DFT results

| formula | symmetry | method | result |
|---|---|---|---|
| LuLaCaO₂F₄ | P3m1, no. 156 | DFT-r2SCAN | density 6.11 g/cm³; energy above competing phases 40 meV/atom; cohesive energy 6.31 eV/atom |
| Ga₂InN₃ | Cmc2₁, no. 36 | DFT-HSE06 | magnetic moment 0.00 μB per atom |
| AlLaSrBaO₅ | Ima2, no. 46 | PBEsol ΔSCF, scaled to measurement | energy of Ce³⁺'s lowest 4f-5d absorption 2.85 eV; energy of Ce³⁺'s 5d-4f emission 2.54 eV |
| TaSi2 | I4/mmm | DFT-r2SCAN | mean surface energy of the equilibrium shape 2.14 J/m²; share of the equilibrium shape on its main form of face 33 %; flatness of the equilibrium shape 1.13; elongation of the equilibrium shape 1; sphericity of the equilibrium shape 0.97; formation energy of a 5 nm particle -0.137 eV per atom |